Simulation summary

At the G0W0 from PBE level, Li2SO4·H2O (space group P21) (on the r2SCAN structure) shows a calculated band-gap energy of 9.48 eV.

At the LAK level, MnP-type NiSi (space group Pnma, #62) shows an incompressibility of 165 GPa. When it is measured, the bulk modulus is 165 GPa (powder, 300 K, synchrotron X-ray diffraction in a diamond anvil cell).

According to LDA, Ni31Si12 (space group P321) has a spin moment at the Ni site of 0.00 Bohr magnetons.

At the PBE0 level, La3S4 (space group I-43d, #220) shows a net spin moment of 0.00 μ_B/atom.